Simulation summary

DFT-LDA gives Tl2MgZnH6 [Fm-3m] a calculated band-gap energy of 0.62 eV. HSE06@PBE predicts that MgZn3O4 [P3m1] (+2% uniaxial strain along [0001]) has a calculated band-gap energy of 2.93 eV. In experiments on MgZn3O4 (alloy, P63mc), the band gap is 3.83 eV (film, optical absorption). optB86b-vdW gives Na2TaO3 [C2/m] a calculated band-gap energy of 0.70 eV. r²SCANh gives ordered RbCl0.8I0.2 [P4/mmm] (at 1 GPa) a calculated band-gap energy of 5.24 eV.